First-principles data

Task: estimate the DFT-r2SCAN result for Au2CdZn (P4/mmm, #123).
Answer: cell volume per atom 17 Å³ per atom

Q: What does PET-OMat-S (machine-learned potential) give for Sc2RuIn (P4/mmm) (at 1.5 GPa)?
A: The cell volume per atom is 19 Å³ per atom.
Experimentally, Sc2RuIn (P4/mmm) at ambient pressure has a volume of 19.23 Å³/atom (293 K, diffraction).

Task: estimate the DFT-r2SCAN result for Ag2CdGeS4 (I-42m, #121) (uniaxial strain ε = +1% along [100]).
Answer: cell volume per atom 23 Å³ per atom

Task: estimate the DFT-HSE06 result for Ag2LaZn (R-3m, #166).
Answer: cell volume per atom 23 Å³ per atom

Q: What does r2SCAN+SOC give for Pb3Se3SnTe (R3m, #160)?
A: The cell volume per atom is 34 Å³ per atom.

Task: estimate the r2SCAN+rVV10+SOC result for HfPt4Se9Te (P3m1, #156).
Answer: cell volume per atom 22 Å³ per atom

Task: estimate the DFT-HSE06 result for AgCo2Zr2 (Immm, #71) (ε_biax = -0.75% in the (001) plane) (remark: doubtful: it relaxed to a cell whose proportions differ from the given one's by over 8%).
Answer: cell volume per atom 17 Å³ per atom

Task: estimate the DFT-HSE06 result for MgZn3Zr4Rh4 (I4mm).
Answer: cell volume per atom 17 Å³ per atom

Q: What does HISS give for CuGaHg2S2Se2 (P1, #1)?
A: The cell volume per atom is 23 Å³ per atom.

Task: estimate the PET-MAD-S 1.6 (machine-learned potential) result for Hf3Rh6ZnGa2 (Immm).
Answer: cell volume per atom 15 Å³ per atom

Task: estimate the MS1 result for BaIrO6Pd (P312, #149) (ε_biax = -2.4% in the (0001) plane).
Answer: cell volume per atom 15 Å³ per atom

Q: What does DFT-PBEsol give for CGeHf3 (Cmcm, #63)?
A: The cell volume per atom is 16 Å³ per atom.

Q: What does PET-MAD-S 1.6 (machine-learned potential) give for Au2B2STe2Se (C2)?
A: The cell volume per atom is 21 Å³ per atom.

Task: estimate the rev-vdW-DF2 result for ZrS (P4/nmm) (+1.6% biaxial strain in the (110) plane).
Answer: cell volume per atom 18 Å³ per atom
In the lab, unstrained ZrS (P4/nmm) shows a volume of 19.88 Å³/atom (diffraction).

Task: estimate the DFT-r2SCAN result for antifluorite Na2S (Fm-3m).
Answer: cell volume per atom 23 Å³ per atom
Experimentally, it has a volume of 23.39 Å³/atom (diffraction).

Task: estimate the DFT-PBEsol result for lanthanum disulfide (LaS2) (C2/m, #12).
Answer: cell volume per atom 25 Å³ per atom
In experiments on LaS2 (Pnma), the volume is 22.93 Å³/atom (diffraction).